Calculated properties

Q: What does DFT (PBE) give for fcc Cu ((001) biaxial strain, ε = -2.25%)?
A: The volume per atom is 12 Å3/atom.
In the lab, unstrained Cu (Fm-3m) shows a volume of 11.58 Å³/atom (diffraction).

Q: What does rev-vdW-DF2 give for TaVN (P3m1) (on the lattice of TaVC)?
A: The calculated bandgap is 0.0 eV.

Q: What does DFT (PBEsol) give for MgAgAs-type ScAuSn?
A: The volume per atom is 22 Å3/atom.
Experiment gives ScAuSn (F-43m) a volume of 22.04 Å³/atom (diffraction).

Q: What does DFT-LDA give for IrCuAl₂ (P6̄m2, hexagonal)?
A: The volume per atom is 13 Å3/atom.

Task: estimate the PET-OMat-S (machine-learned potential) result for LiZnP (F4̄3m, cubic) (at p = 12 GPa).
Answer: directionally averaged lattice thermal conductivity κL at 300 K 28.54 W/mK and direction-averaged lattice contribution to the thermal conductivity at 300 K with every element isotopically pure 30.17 W/mK

Q: What does PET-MAD-S 1.6 (machine-learned potential) give for In2AlN2Sb (I-4m2) (remark: without LO-TO splitting)?
A: The highest Γ-point phonon frequency is 654 cm^-1.

Task: estimate the revPBE result for NbPt (P6₃/mmc, hexagonal).
Answer: calculated bandgap 0.0 eV
Experiment gives NbPt (phase not stated) a band gap of 0 eV (a metal, no gap).

Task: estimate the r2SCAN meta-GGA result for AuZnAs (F4̄3m, cubic).
Answer: crystal density 9.627 g/cm^3, ⟨dNN⟩ 2.663 angstrom, unit-cell edge length a 6.151 angstrom and average Au-site bond length (4 nearest neighbors) 2.663 angstrom

Q: What does DFT (PBEsol) give for Rb₂PtS₂ (Immm, orthorhombic)?
A: The calculated bandgap is 1.2 eV.

Task: estimate the PET-OMat-S (machine-learned potential) result for Hf₂ZrTiN₄ (I4/mmm, tetragonal).
Answer: volume per atom 11 Å3/atom

Task: estimate the PBEsol+D3 result for InTe (Fm-3m).
Answer: D(E) averaged from about 0.2 eV below to about 0.2 eV above EF 0.432 states/eV per atom and Fermi velocity averaged over the Fermi surface 10.69 10⁵ m/s

Q: What does PET-OMAD-S (machine-learned potential) give for stishovite (SiO2) (P42/mnm) (-3.6% uniaxial strain along [110], other dimensions held)?
A: The E_strain is 21.59 meV/atom and the uniaxial stress (tension positive) is -26.01 GPa.

Task: estimate the DFT (PBEsol) result for CsCl-type LaCd (Pm3̄m, cubic).
Answer: D(E) averaged from about 0.2 eV below to about 0.2 eV above EF 1.281 states/eV per atom, Fermi velocity averaged over the Fermi surface 3.292 10⁵ m/s, G_Hill 18.55 GPa, Hill-averaged Young's modulus 49.60 GPa, C11 59.33 GPa and C12 46.37 GPa

Q: What does DFT (PBEsol) give for CsCl-type InRh (Pm-3m)?
A: The D(E) averaged from about 0.2 eV below to about 0.2 eV above EF is 0.564 states/eV per atom, the Fermi velocity averaged over the Fermi surface is 4.045 10⁵ m/s, the direction-averaged ωp is 4.991 eV and the orientation-averaged ρλ product is 11.87 10⁻¹⁶ Ω m².

Task: estimate the GW (G₀W₀@PBE) result for α-NaAlO₂.
Answer: calculated bandgap 7.7 eV

Q: What does SCAN give for LuNiSb (F4̄3m, cubic) (in the unit cell of TiNiSb)?
A: The maximum spin magnetic moment on a single atom is 0.000 μ_B.